{"formula": "Zn2STe", "sg": "P-4m2", "xc": "DFT-HSE06", "atomic volume [Å^3/atom]": 24}
{"formula": "PtTa", "sg": "R-3m, no. 166", "xc": "DFT-PBEsol", "atomic volume [Å^3/atom]": 16}
{"formula": "MoNbW", "sg": "P3m1, no. 156", "xc": "rev-vdW-DF2", "atomic volume [Å^3/atom]": 16}
{"formula": "Hg2STe3Zn2", "sg": "Pm, no. 6", "xc": "DFT-PBEsol", "atomic volume [Å^3/atom]": 29}
{"formula": "TiRhPdCu", "sg": "Pmmm", "xc": "PET-OMAD-S (machine-learned potential)", "atomic volume [Å^3/atom]": 13}
{"formula": "CdLaZnIn2", "sg": "I-4m2", "xc": "PET-MAD-S 1.6 (machine-learned potential)", "atomic volume [Å^3/atom]": 24}
{"formula": "antifluorite Na2Se", "sg": "Fm-3m", "xc": "PBEsol+D3(BJ)", "atomic volume [Å^3/atom]": 25, "lab value": "volume 26.31 Å³/atom (diffraction)"}
{"formula": "Mg4SSe3", "sg": "Pm-3m, no. 221", "case": "under uniaxial strain of -1.5% in the [001] direction", "xc": "DFT (LDA)", "atomic volume [Å^3/atom]": 19}